Calculated properties

| Formula | Space group | System | expt. | Functional | Volume per atom [Å^3/atom] |
|---|---|---|---|---|---|
| PtNi2Ga | P4/mmm | - | - | DFT-r2SCAN | 12.5 |
| K2RbNaOI2 | I4mm, #107 | - | - | DFT-PBEsol | 33.4 |
| CuCeSi | P63/mmc, #194 | - | volume = 20.44 Å³/atom (diffraction) | DFT-HSE06 | 21.0 |
| zinc-blende indium monophosphide | - | +2% biaxial strain in the (110) plane | unstrained InP (F-43m): volume = 25.27 Å³/atom (diffraction) | r2SCAN0 | 26.0 |
| IrKO2 | P63/mmc, #194 | - | - | WC | 12.8 |
| Ru3MoSi4 | R3, #146 | - | - | BEEF-vdW | 13.5 |
| Al2AuNb | P4/mmm, #123 | - | - | MS0 | 16.1 |
| Ru4SrBaGe2AsP | Amm2, #38 | - | - | r2SCAN+SOC | 20.0 |
| MgSe2 | R-3m, #166 | +3.6% biaxial strain in the (0001) plane | - | DFT (LDA) | 25.9 |
| SrS2 (strontium disulfide) | Immm, #71 | - | - | DFT-r2SCAN | 26.8 |
| Cs2FCl | R-3m, #166 | - | - | PBEsol+D3 | 32.5 |
| AgPd2W | P4/mmm, #123 | +1.5% biaxial strain in the (001) plane | - | DFT-HSE06 | 15.8 |